Calculated properties

[HSE06] Cl5Fr2MoO in I4mm, (100) face, t_film = 10.9 Å: maximum spin magnetic moment on a single atom = 0.484 μ_B
[SCAN+rVV10] SbScTe in I4/mmm, (100) face, t_film = 4.1 Å: electron affinity = 4.32 eV
[SevenNet-0 (machine-learned potential)] ordered GeS0.125Se0.625Te0.25 in Pm, Bi substitutional on Te (Bi_Te) (site 2 of 2), 1/4 substitution (remark: doubtful: it includes the strain energy of another functional's geometry): substitution energy E_sub = 0.86 eV
[GW (G0W0@HSE06)] Al2O3 in P21/c, P substituting for O (site 1 of 3), 4.17% P (remark: doubtful): calculated maximum bandgap in the neighbourhood of the Fermi energy = 2.286 eV [measured: undoped Al2O3 (phase not stated): band gap 8.8 eV (approximate)]
[HSE06] ordered SrS0.8Se0.2 in C2/m, As substitutional on S (As_S) (site 2 of 2), 1/12 substitution: calculated maximum bandgap in the neighbourhood of the Fermi energy = 1.548 eV, calculated energy gap between occupied and unoccupied states = 1.148 eV, net spin magnetization integrated over the cell = 1 μ_B
[HSE06] LiNaTe2Zn in P3m1, (11-20) face, t_film = 11.0 Å: calculated electronic band gap = 2.48 eV
[r²SCAN+rVV10] AuCu I, Mo substitutional on Cu (Mo_Cu), 1/16 substitution: substitution energy E_sub = 1.97 eV
[MACE-MPA-0 (machine-learned potential)] Nb2W5C7 in P-6m2: ΔE_f = -0.14 eV/atom
[PBEsol+D3(BJ)] Ag3ScAl2O6 in C2/m: electron band mass = 0.52 m₀
[SOGGA11] ordered Ta0.5Nb0.5As in Imm2, neutral As vacancy (V_As) (next to 2 Nb and 4 Ta), in-plane biaxial strain of -2.4%, (001)-oriented ({001} in the tetragonal setting), supercell size 36 atoms: calculated energy gap between occupied and unoccupied states = 0.000 eV
[HSE06] FeRh3Al2 in P4/mmm, (101) surface, 11.2 Å film (remark: doubtful: it includes the strain energy of another functional's geometry): γ_surf = 2.44 J/m2
[HSE06] Ba3Co4Ge4 in I-43m (remark: doubtful: a missing or small moment may come from starting with too little spin, or none): DOS near E_F (about ±0.4 eV) = 0.580 states/eV per atom
[PBEsol] Ir2PdSn4 in R-3m: DOS near E_F (about ±0.4 eV) = 0.424 states/eV per atom
[PBEsol] BaTiO3 in Amm2, In substituting for Ti, 1 in 8 (remark: doubtful): net spin magnetization integrated over the cell = 0.492 μ_B, maximum spin magnetic moment on a single atom = 0.032 μ_B
[PET-OMat-S (machine-learned potential)] Sc4Pd2NiZn in R-3m: minimum optical phonon frequency ω_min at the Γ point (imaginary modes negative) = 58.06 1/cm
[AM05] AgGaSr2 in P4/mmm, (110) face, t_film = 8.1 Å (remark: doubtful): DOS near E_F (about ±0.2 eV) = 0.864 states/eV per atom
[TM] CsPdRbSe2 in Imm2, (010) face, t_film = 19.0 Å: electron affinity = 3.41 eV
[HSE06] Ag4Ga3La2Zn in P-4m2, neutral Zn-on-Ag antisite defect (Zn_Ag) (site 2 of 3), 30-atom cell, μ_i = μ_i(pure element) (remark: doubtful: it includes the strain energy of another functional's geometry): defect formation energy = -0.36 eV
[PBEsol+SOC] FeIK2O6 in Fm-3m (remark: not the ground state): maximum spin magnetic moment on a single atom = 3.893 μ_B, maximum absolute site-resolved orbital moment m_orb = 0.024 μ_B
[HSE12s] AlCu3Ni4 in I4/mmm, (100) face, t_film = 3.6 Å: DOS near E_F (about ±0.2 eV) = 0.330 states/eV per atom
[r2SCAN] BaIn in Cmcm, (001) face, t_film = 11.0 Å: work function Φ = 2.48 eV
[BEEF-vdW] Au3BiSr2 in Fmmm, neutral Au vacancy (V_Au) (site 2 of 2), 36-atom cell, μ_i = μ_i(pure element) (remark: doubtful: it includes the strain energy of another functional's geometry): defect formation energy = 0.76 eV
[PBEsol] CoV5 in Cmmm: incompressibility = 216 GPa
[HISS] SSn in P2_12_12_1, (010) face, t_film = 14.8 Å: calculated minimum vertical band gap = 1.806 eV [measured: bulk SSn (alpha-SSn, orthorhombic Pnma): smallest direct gap 1.39 eV (single crystal, 27 K, spectroscopic ellipsometry)]